NbP (I41md): calculated and measured properties

Lattice constant a. Calculations give 3.319 Å with PBEsol, 3.303 Å with LDA, 3.336 Å with r2SCAN and 3.343 Å with PBE. Experiment gives 3.334 Å (β, NbAs type).

C66. Calculations give 185 GPa with r2SCAN. Experiment gives 200 GPa (tetragonal non-centrosymmetric, single crystal, 77 K, ultrasound pulse-echo).

Density. Calculations give 6.716 g/cm³ with LDA, 6.618 g/cm³ with PBEsol, 6.48 g/cm³ with r2SCAN+rVV10, 6.44 g/cm³ with r2SCAN and 6.438 g/cm³ with PBE. Experiment gives 6.48 g/cm³ (β).